DFT results

We ran HSE06 hybrid DFT on rocksalt CdS [Fm-3m] (uniaxial strain ∥ [001]: +3%) and found that its softest optical mode frequency at q = 0 (negative if unstable) is 36.66 1/cm.

We ran PET-MAD-S 1.6 (machine-learned potential) on BaZnGa3 [I-4m2] (remark: without LO-TO splitting) and found that its highest-frequency Γ mode without LO–TO splitting is 179 1/cm.

We ran PET-OMat-S (machine-learned potential) on Sr4AsI5 [C2/m] and found that its modulus of rigidity (Hill average) is 8.94 GPa, its polycrystalline Young's modulus (Hill) is 21.99 GPa, its Voigt-Reuss-Hill Poisson ratio ν_VRH is 0.230, its polycrystalline P-wave velocity is 2.512 km/s, its vt (polycrystal) is 1.488 km/s and its ΘD (elastic) is 139.4 K.

We ran r2SCAN meta-GGA on RbNaS [P4/nmm] and found that its volume is 27.8 Å^3/atom. Measurements on RbNaS (P4/nmm) find a volume of 27.78 Å³/atom (diffraction).